Within BEEF-vdW, VMoO5 (P4/n) (remark: doubtful) is found to have a largest spin moment on one atom of 0.907 μB. In experiments on it, the ordered moment is 0.41 μB (for V, 2 K, neutron powder diffraction).

The (11-20) surface of CrWCN (P3m1) (4.2 Å film) was studied in DFT-r2SCAN (remark: doubtful: it includes the strain energy of another functional's geometry), where its surface energy equals 3.21 J/m².